ordered Mg<sub>0.5</sub>Zn<sub>0.5</sub>Te (P-4m2), +2% biaxial strain in the (001) plane by DFT (PBEsol) (remark: without LO-TO splitting) -> highest Γ-point phonon frequency 264 cm⁻¹
HfWN2 (P-6m2), -0.8% uniaxial strain along [0001] by DFT (PBEsol) -> density of states within about 0.2 eV of the Fermi energy 0.329 states/eV per atom
BiSb<sub>3</sub>Se<sub>4</sub>Te<sub>2</sub>, 2D sheet, -0.8% biaxial strain in its plane by HSE06@PBE -> CBM depth below vacuum 4.49 eV
cubic SnTe by DFT (PBE) -> atomic volume 32.9 Å³/atom [experiment: volume 31.45 Å³/atom (diffraction)]
rock-salt InN (Fm-3m) by revPBE -> longitudinal wave speed c<sub>L</sub> in a polycrystal 5.803 km/s, S-wave velocity of the polycrystalline material 3.352 km/s, θ<sub>D</sub> from elastic constants 469.2 K [experiment: InN (P63mc): Debye temperature 660 K (298 K)]
Sn3ZrV2C5 (P63/mmc) by DFT (PBE) -> cell parameter a 3.330 Å, cell length c 37.79 Å
TiWS3Te (P3m1) by DFT (PBE) -> net magnetization 0.08 μB/atom
Rb<sub>2</sub>Mg<sub>2</sub>SbBi (P4mm), +2% uniaxial strain along [001], other dimensions held by DFT (PBE) -> energy difference ΔE with respect to the unstrained lattice 0.969 meV atom⁻¹, stress along the uniaxial loading direction (positive for tension) 0.430 GPa
CuCoFe (P3m1) by DFT (PBEsol) (remark: doubtful) -> spin polarization near E<sub>F</sub> -37.38 %
SnNiLaH<sub>2</sub> (P6<sub>3</sub>/mmc), -3% uniaxial strain along [0001] by r2SCAN meta-GGA -> atomic volume 14.6 Å³/atom
ordered Cd<sub>0.5</sub>Zn<sub>0.5</sub>O (P3m1), +1.5% biaxial strain in the (0001) plane, other dimensions held by MACE-MPA-0 (machine-learned potential) -> lowest optical phonon frequency at Γ (imaginary shown as negative) 71.43 cm⁻¹
SnHgCO (R3m), +5.4% shear strain between [1-100] and [0001] by DFT (PBE) -> lowest optical phonon frequency at Γ (imaginary shown as negative) 17.63 cm⁻¹
PdCoRuSi<sub>6</sub> (P3m1) by PET-OMat-S (machine-learned potential) (remark: without LO-TO splitting) -> highest Γ-point phonon frequency 362 cm⁻¹
LiPbN (P42/mmc) by PET-MAD-S 1.6 (machine-learned potential) -> atomic volume 16.9 Å³/atom
NbHf<sub>2</sub>N<sub>3</sub> (I4/mmm), +1.2% uniaxial strain along [001] by r2SCAN meta-GGA -> density of states within about 0.2 eV of the Fermi energy 0.293 states/eV per atom, energy difference ΔE with respect to the unstrained lattice 2.446 meV atom⁻¹, stress along the uniaxial loading direction (positive for tension) 5.976 GPa
Ta<sub>2</sub>O<sub>5</sub> (Cm) by r2SCAN meta-GGA -> directionally averaged hole effective mass (harmonic mean) 2.231 mₑ
Ti<sub>3</sub>HfCN (Amm2), -3% uniaxial strain along [100] by DFT (PBEsol) -> density of states within about 0.2 eV of the Fermi energy 0.567 states/eV per atom, energy difference ΔE with respect to the unstrained lattice 14.59 meV atom⁻¹, stress along the uniaxial loading direction (positive for tension) -11.69 GPa
P, sheet, +0.8% biaxial strain in its plane by vdW-DF-C09 -> lowest optical phonon frequency at Γ (imaginary shown as negative) 118.7 cm⁻¹
Al<sub>2</sub>Ga<sub>2</sub>InSb<sub>5</sub> (Cm), +2.4% biaxial strain in the (010) plane, other dimensions held by PET-OMAD-S (machine-learned potential) -> energy difference ΔE with respect to the unstrained lattice 11.65 meV atom⁻¹, direction-averaged in-plane stress σ<sub>ip</sub> (positive for tension) 2.482 GPa
hexagonal La<sub>2</sub>O<sub>3</sub> by DFT (PBEsol) -> lowest optical phonon frequency at Γ (imaginary shown as negative) 103.9 cm⁻¹
monoclinic Pb4SSeTe2 (P2/m) by DFT (PBE) -> B<sub>0</sub> 43 GPa
ordered Sn<sub>0.3125</sub>Ge<sub>0.6875</sub> (Pm), -0.8% biaxial strain in the (001) plane by DFT (PBEsol) -> energy difference ΔE with respect to the unstrained lattice 1.529 meV atom⁻¹, direction-averaged in-plane stress σ<sub>ip</sub> (positive for tension) -1.015 GPa
BaSrTi2O6 (P4/mmm), at 6 GPa by DFT (PBE) -> ΔV/V<sub>0</sub> -3.286 %
GaInSc<sub>2</sub>S<sub>6</sub> (R3) by DFT-LDA -> atomic volume 20.0 Å³/atom